DFT results

Within OFR2, Hf2TaTiN2 (Amm2) is found to have a mean atomic volume of 13.9 Å^3/atom. MgWSe4 (P2/c) was studied in DFT-PBEsol, where its mean atomic volume equals 23.1 Å^3/atom. Within r²SCAN+rVV10, LiZnSbO4 (I-4) is found to have a mean atomic volume of 13.4 Å^3/atom. Within DFT (LDA), TlSe-type InGaTe2 (P = 4 GPa) is found to have a mean atomic volume of 24.9 Å^3/atom. Within HISS, Cr2WRh9 (P-3m1) (remark: doubtful: the cell isn't fully relaxed) is found to have a mean atomic volume of 13.6 Å^3/atom. V3Fe (Pm-3n) (-2.25% isotropic strain within the (001) plane) was studied in hybrid DFT (HSE06), where its mean atomic volume equals 11.6 Å^3/atom. PbTe2 (I4/mcm) was studied in GFN1-xTB (tight binding), where its mean atomic volume equals 27.7 Å^3/atom. CdZn4Se4Te (R3m) (-0.8% isotropic strain within the (11-20) plane) was studied in hybrid DFT (HSE06), where its mean atomic volume equals 25.1 Å^3/atom. Within r²SCAN+rVV10, BSe (boron monoselenide) (R-3m) (+2% isotropic strain within the (0001) plane) is found to have a mean atomic volume of 16.8 Å^3/atom. Within DFT (r2SCAN), TiSi2C3 (P63mc) (+1% strain applied along the [0001] axis) is found to have a mean atomic volume of 11.3 Å^3/atom. Within DFT-PBEsol, Zn2GeSiN4 (I-42m) (-1% strain applied along the [001] axis) is found to have a mean atomic volume of 10.7 Å^3/atom. Within DFT (r2SCAN), 211 MAX phase vanadium aluminum carbide (-0.5% isotropic strain within the (10-10) plane) is found to have a mean atomic volume of 11.7 Å^3/atom. Within PET-OMAD-S (machine-learned potential), Ge3HfO8 (C2/m) is found to have a mean atomic volume of 10.1 Å^3/atom. Within DFT-PBEsol, fluorite-type cobalt disilicide (+2% isotropic strain within the (111) plane) is found to have a mean atomic volume of 12.8 Å^3/atom. Measurements on unstrained CoSi2 (Fm-3m) find a volume of 12.87 Å³/atom (diffraction). wurtzite CdS (P63mc) (-1.5% uniaxial strain along [1-100]) was studied in DFT-PBEsol, where its mean atomic volume equals 24.5 Å^3/atom. As measured, unstrained CdS (P63mc) has a volume of 25.12 Å³/atom (diffraction). LuAu4In (Cmmm) was studied in HSE03, where its mean atomic volume equals 19.4 Å^3/atom.